Benchmark for C6H16N4O6 (P21/c)

Volume
- calculated, r²SCAN+rVV10: 7.75 Å³/atom
- experiment: 8.22 Å³/atom (150 K, diffraction)